Computed values

At the r2SCAN+rVV10 level, Ag2 Al1 In1 Sc4 (space group No. 166) shows a density of states within about 0.2 eV of the Fermi level of 0.656 states/eV per atom. At the N12 level, Cd6SSe2Te3 (space group Pmm2) shows a formation energy of -0.44 eV per atom. According to HSE06@PBE, Ge2 Se1 Te1 (space group No. 11) (+3.38% shear strain between [100] and [010]) (remark: doubtful: the k-points may have missed a band edge, or a crossing of bands) has a calculated smallest direct gap of 0.468 eV. At the DFT-r2SCAN level, O3 Sr1 Zr1 (space group No. 63) (at 5 GPa) shows a volume of 13.6 Å³ per atom. Experimentally, O3 Sr1 Zr1 (Pnma) at ambient pressure has a volume of 13.79 Å³/atom (diffraction). According to DFT (LDA), L10 NiFe (space group P4/mmm) (+3% uniaxial strain along [100]) (remark: not the ground state) has a density of states within about 0.4 eV of the Fermi level of 1.331 states/eV per atom and a largest spin moment on one atom of 2.309 μB. As measured, unstrained NiFe (alloy, Fm-3m) has an ordered moment of 2.6 μB (for Fe, neutron diffuse scattering). At the DFT-PBEsol level, Ru7 V1 (space group No. 225) shows a volume of 13.3 Å³ per atom. At the LC-ωPBE level, Sc2 Se2 Sn1 Te2 (space group No. 5) (Imm2 order) shows a calculated band gap of 4.25 eV. At the DFT-PBEsol level, FePt2Ni (space group P4/mmm) shows a volume of 13.2 Å³ per atom.